Simulation summary

beta-CsCl, -1% biaxial strain in the (001) plane
functional: DFT-PBEsol
volume per atom: 40 Å³/atom
measured: unstrained CsCl (Fm-3m): volume 43.24 Å³/atom (diffraction)

cubic Ti₂MoPt (space group Fm3̄m)
functional: EAM (force field)
volume per atom: 17 Å³/atom

rhombohedral PtAuIn₂Ge₂ (space group R3̄m), -0.8% uniaxial strain along [11-20]
functional: SevenNet-l3i5 (machine-learned potential)
volume per atom: 22 Å³/atom

rock salt TiN
functional: DFT-PBE
volume per atom: 10 Å³/atom
measured: volume 9.49 Å³/atom (diffraction)

tetragonal LaOF
functional: DFT-PBE
volume per atom: 16 Å³/atom
measured: volume 16.32 Å³/atom (diffraction)

trigonal ordered Hf₁.₅Ti₀.₅AlC (space group P3m1), -0.75% biaxial strain in the (10-10) plane
functional: DFT-PBEsol
volume per atom: 16 Å³/atom

tetragonal NaTiAs (space group P4/nmm)
functional: revPBE
volume per atom: 22 Å³/atom

tetragonal ZrSiTe (space group P4/nmm)
functional: DFT (LDA)
volume per atom: 20 Å³/atom
measured: volume 21.58 Å³/atom (diffraction)

trigonal ordered CdS₀.₅Se₀.₅ (space group P3m1)
functional: SevenNet-0 (machine-learned potential)
volume per atom: 28 Å³/atom

rhombohedral BiSbTe₃ (space group R3m)
functional: PBE+D3(BJ)
volume per atom: 33 Å³/atom

trigonal SiC (space group P3m1)
functional: DFT-PBEsol
volume per atom: 11 Å³/atom
measured: SiC (R3m): volume 10.33 Å³/atom (diffraction)

InGa3P4 (space group R3m), +2.4% biaxial strain in the (11-20) plane
functional: DFT-PBEsol
volume per atom: 22 Å³/atom